Calculated properties

* PbTiO3 (P4mm): DFT-LDA (remark: without LO-TO splitting) highest zone-center phonon 615 cm-1 [experiment: highest zone-centre phonon 626.8 cm⁻¹ (tetragonal perovskite, ceramic, 300 K, unpolarised Raman)]
* LiCrO2 (C2/m): DFT-LDA bulk modulus 147 GPa [experiment: LiCrO2 (R-3m): bulk modulus 161 GPa (powder, 300 K, synchrotron X-ray diffraction in a diamond anvil cell with neon)]
* rhombohedral BaTiO3, +1.6% biaxial strain in the (10-10) plane, other dimensions held: WC electron effective mass 1.24 m_e [experiment: unstrained BaTiO3 (P4mm): electron mass 6.5 m_e]
* BaPd2P2 (I4/mmm), started as C2/m: PW91 theoretical band gap 0.00 eV
* Cs4GaVAs4 (I222), -3.6% biaxial strain in the (010) plane, other dimensions held: DFT (PBEsol) magnetic moment 0.00 μB/atom
* TiNb2MoCo8 (P-4m2), -1% biaxial strain in the (100) plane: r2SCAN meta-GGA (remark: doubtful) density of states within about 0.4 eV of the Fermi level 1.078 states/eV per atom, spin polarisation near the Fermi level -18.58 %, largest spin moment on one atom 1.754 μB
* Fe3Mn4Pt (I4/mmm): DFT (PBEsol) (remark: doubtful: a missing or small moment may come from starting with too little spin, or none) density of states within about 0.2 eV of the Fermi level 1.467 states/eV per atom
* ZrGeSi2O8 (C2): rigid-ion Morse (force field) shear modulus (Hill average) 12.39 GPa, Young's modulus (Hill average) 16.64 GPa, Poisson's ratio (Hill average) -0.329, longitudinal speed of sound in a polycrystal 2.577 km/s, transverse speed of sound in a polycrystal 2.035 km/s, elastic Debye temperature 255.3 K
* BaPbZr2O6 (Amm2): MACE-MPA-0 (machine-learned potential) volume 15.3 Å³/atom
* α-HgS: PBEsol+D3(BJ) volume 21.5 Å³/atom [experiment: volume 23.55 Å³/atom (diffraction)]
* K3RbSeTe4 (Imm2): DFT (PBE) density 3.367 g/cm³, mean distance to the nearest neighbour 3.084 Å, lattice constant a 10.30 Å, lattice constant b 10.37 Å, lattice constant c 14.63 Å
* Li2NbAsO6 (R3), +3% uniaxial strain along [0001]: DFT (PBE) volume 11.1 Å³/atom